Computed values

L12 scandium trialuminide by PBEsol => minimum eigenvalue of the electron-phonon resistivity tensor ρe-ph at 300 K 6.39 μΩ·cm, maximum-to-minimum directional resistivity ratio 1.00, Ziman resistivity ρe-ph at T = 77 K 0.47 μΩ·cm, temperature coefficient of the phonon-limited resistivity at 300 K 0.41 % per K, Drude relaxation time at 300 K 23.0 fs, Drude plasma frequency ωp from PBEsol 5.77 eV
LiY₂Ga [Fm-3m] by PBEsol => formation enthalpy -0.36 eV per atom
LiInSnSe₄ [I-4] by r2SCAN+rVV10 => formation enthalpy -0.75 eV per atom
PtNbNBr₄ [P4] by r2SCAN+rVV10 => formation enthalpy -0.35 eV per atom
Ca₂PdH₅ [I4mm] by r2SCAN+rVV10 => volume per atom 11.0 Å³/atom
BiSbI₂ [C2/m] by r2SCAN+D4 => volume per atom 40.4 Å³/atom
CuScIn₂Cl₆ [Fm-3m] by r2SCAN => formation enthalpy -1.46 eV per atom
Y4O5S [P-3m1] by the Bethe-Salpeter equation (on r2SCAN's bands) => Bethe-Salpeter binding energy Eb of the first singlet exciton 0.457 eV, first bright exciton energy above S1 0.000 meV, total oscillator strength density of the lowest-lying bright exciton 0.22 per nm³, f_osc (first bright exciton, optimal polarization) 0.3 per nm³, singlet–triplet energy gap ΔEST 48.6 meV
Li₃FeMoO₅ [P1] by r2SCAN => volume per atom 8.8 Å³/atom
LaRhGa3 [Cmcm] by r2SCAN => intrinsic resistivity at 300 K 33.0 μΩ·cm
Ge₃Se₂Br₂ [Cm] by r2SCAN+rVV10 => formation enthalpy -0.32 eV per atom
Y₂PBr₂ [P-3m1] by optB86b-vdW => net spin moment 0.00 μB per atom
SrAu₂Si₂ [I4/mmm] by PBEsol => volume per atom 20.2 Å³/atom; vs experiment: volume = 19.36 Å³/atom (diffraction)
LaTiTaO6 [P321] by DD-r2SCANH with spin-orbit coupling => excess of the smallest direct bandgap over the fundamental bandgap at the DD-r2SCANH level 0.00 eV
cotunnite-type calcium fluoride, compare: structure by LDA against the same structure => LDA energy above the lower-energy polymorph in the trial report 31 meV atom⁻¹
Li₂HgB₂ [P6₃/mmc] by r2SCAN+rVV10 => volume per atom 12.6 Å³/atom